Calculated properties

| Formula | Symmetry | Case | experimental value | Functional | Remark | Calculated E_gap [eV] |
|---|---|---|---|---|---|---|
| HfNbO₄ | Pmmn, #59 | (100) face, 7.1 Å thick | - | PW91 | doubtful: the gap is so narrow that the bands may be crossed or inverted | 0.10 |
| cristobalite-type germanium(IV) oxide | P4₁2₁2, #92 | (001) face, 5.5 Å thick | bulk GeO2 (amorphous): optical gap = 5.63 eV | HSE06@PBE | - | 3.74 |
| Tl₆TaNbS₄Se₄ | Cmm2, #35 | - | - | HSE06@PBE | - | 2.55 |
| cubic ruthenium diselenide | - | - | band gap = 0.76 eV (single crystal, optical absorption) | HSE06@PBE | - | 0.96 |
| ScAl₂BiO₆ | R3, #146 | - | - | PBEsol | - | 2.91 |
| NaBiTe₂ | R-3m, #166 | (11-20) face, 9.0 Å thick | - | HSE06@PBE | - | 1.75 |
| Pt3Te2Se4 | - | sheet | - | rev-vdW-DF2 | - | 1.04 |
| β-carborundum | - | - | band gap = 2.39 eV (3C) | PBE+D3(BJ) | - | 1.38 |
| indium monoantimonide (InSb) | Pmmn, #59 | (010) face, 12.2 Å thick | bulk InSb (F-43m): band gap = 0.16 eV | r²SCAN+D3(BJ) | - | 0.00 |
| akimotoite (magnesium metasilicate) | - | - | MgSiO3 (enstatite, Pbca): band gap = 8.8 eV (300 K, normal-incidence specular reflectance) | PBEsol | - | 6.42 |
| Zn₂SeS | P-4m2, #115 | - | - | rSCAN | - | 2.17 |
| zinc telluride (ZnTe) | - | (10-10) thin film, approximately 7 Å thick | - | HSE06 | - | 2.67 |
| Mo₂S₃Se | P2₁/m, #11 | - | Mo2S3Se (alloy, P63/mmc): optical gap = 1.79 eV (1 layer, photoluminescence) | HSE06@PBE | - | 1.29 |
| C | Fd-3m | - | band gap = 5.45 eV (diamond, undoped) | LDA | - | 4.16 |
| Ta₄W₂CN₅ | Pm, #6 | - | - | r²SCAN | - | 0.00 |
| orthorhombic magnesium silicon nitride | - | (100) face, 10.6 Å thick | bulk MgSiN2 (wurtzite-type superstructure, orthorhombic, Pna21): band gap = 5.6 eV (powder, X-ray absorption and emission spectroscopy) | PBE | - | 2.25 |